Within LDA, Pb3Sn2S2Te3 in R3m, no. 160 is found to have a volume of 29 Å³ per atom.
Na2OsCl6 in R-3, no. 148 (-1% isotropic strain within the (0001) plane) was studied in optPBE-vdW, where its largest spin moment on one atom equals 1.451 μB, its energy relative to the unstrained cell equals 1.042 meV/atom and its mean in-plane stress, positive in tension equals -0.459 GPa.
Within WC, B2NP in Pmn2_1, no. 31 (remark: doubtful: the gap is so narrow that the bands may be inverted) is found to have an electron effective mass of 0.68 electron masses.
K2Na3Br5 in C2/m was studied in SCAN (remark: doubtful), where its hole mass (harmonic mean over directions) equals 1.377 m_e.
Sc2Ti6N in Fm-3m, no. 225 ([001] axis strained uniaxially by +1.5%) was studied in MS-B86bl, where its computed band gap equals 0.0 eV.
Within vdW-DF3-opt2, Ta2ReS6 in Cm, no. 8 is found to have a formation energy of -1.1 eV per atom.
Within HSE06, CsRb3Pd2H8 in P-4, no. 81 (at 1 GPa) is found to have an electron effective mass of 0.97 electron masses.
Within HSE06, Ca2CoPtN in P4/mmm, no. 123 is found to have an elastic constant C33 of 353.2 GPa, an elastic constant C44 of 32.08 GPa, a Poisson's ratio (Hill average) of 0.281, a longitudinal speed of sound in a polycrystal of 4.873 km/s, a transverse speed of sound in a polycrystal of 2.692 km/s and an elastic Debye temperature of 344.8 K.
NaCuMnSe2 in Cm (+1.6% biaxial strain in the (001) plane, other dimensions held) was studied in HSE06, where its largest spin moment on one atom equals 4.405 μB.
Within rev-vdW-DF2, BaSrZrTiO6 in F-43m, no. 216 ([001] axis strained uniaxially by +4.5%) is found to have a computed band gap of 2.2 eV.
CdZn5S5Se in P3m1, no. 156 was studied in PBEsol, where its density equals 4.548 g/cm³, its mean distance to the nearest neighbour equals 2.345 Å, its lattice constant a equals 3.865 Å, its lattice constant c equals 19.15 Å and its mean distance from the Zn site to its 4 nearest neighbours equals 2.357 Å.
Within OFR2, ScNi2Pt2Au in Imm2 (+2.4% biaxial strain in the (001) plane) is found to have a computed band gap of 0.0 eV.
C11H17NO3 in P1, no. 1 was studied in r²SCAN+D4, where its volume equals 8 Å³ per atom. Experiment gives it a volume of 8.79 Å³/atom (150 K, diffraction).
Within PBEsol, C4H12I4N2 in P-1, no. 2 (at 6 GPa) is found to have a volume of 11 Å³ per atom. In the lab, C4H12I4N2 (P-1) at ambient pressure shows a volume of 14.74 Å³/atom (295 K, diffraction).
Within HSE06, Be2Mg3Se2Te3 in R3m, no. 160 (+2% isotropic strain within the (0001) plane) is found to have a computed band gap of 2.3 eV.
Within evGW0@PBEsol, MgZn5S6 in C222 (-1% uniaxial strain along [001]) is found to have an onset of strong absorption (10 per μm) of 5.005 eV, a reflectance at 589 nm of 15.11 %, a refractive index at 589 nm of 2.272, an extinction coefficient at 589 nm of 0.000, a refractive index at 193 nm of 2.980 and an extinction coefficient at 193 nm of 0.845.
ScMn2Ga4 in I4/mmm, no. 139 was studied in PBEsol, where its density of states within about 0.2 eV of the Fermi level equals 0.528 states/eV per atom, its spin polarisation near the Fermi level equals 14.77 %, its shear modulus (Hill average) equals 67.36 GPa, its Young's modulus (Hill average) equals 169.8 GPa, its elastic constant C11 equals 209.6 GPa and its elastic constant C12 equals 99.65 GPa.
Within r²SCAN, Sc5Sn3 in P63/mcm is found to have a volume of 23 Å³ per atom. When Sc5Sn3 (P63/mcm) is measured, the volume is 22.85 Å³/atom (diffraction).
SnGeSeTe in R3m, no. 160 was studied in rVV10, where its elastic constant C13 equals 23.24 GPa, its elastic constant C33 equals 38.07 GPa, its elastic constant C44 equals 14.84 GPa, its Poisson's ratio (Hill average) equals 0.299, its longitudinal speed of sound in a polycrystal equals 3.142 km/s and its transverse speed of sound in a polycrystal equals 1.682 km/s.
Within HSE06, Rb4CuAu3O8 in Cm, no. 8 (at 0.5 GPa) is found to have a longest distance from Rb to its first shell of neighbours of 3.111 Å and a change in volume of -2.243 %.
PtTe2O8 in C2/m was studied in LDA, where its computed smallest direct gap equals 1.292 eV.
Within LDA, Sr2CaIrS6 in P21/c is found to have a density of states within about 0.4 eV of the Fermi level of 0.654 states/eV per atom.
BeZn3Se2Te2 in Pmm2, no. 25 was studied in r²SCAN0, where its computed band gap equals 3.3 eV.
Zr4Pt4SnGeSi2 in Pm, no. 6 ([001] axis strained uniaxially by -2.4%) was studied in PBEsol, where its hole mass (harmonic mean over directions) equals 0.443 m_e, its energy relative to the unstrained cell equals 6.622 meV/atom and its uniaxial stress, positive in tension equals -4.530 GPa.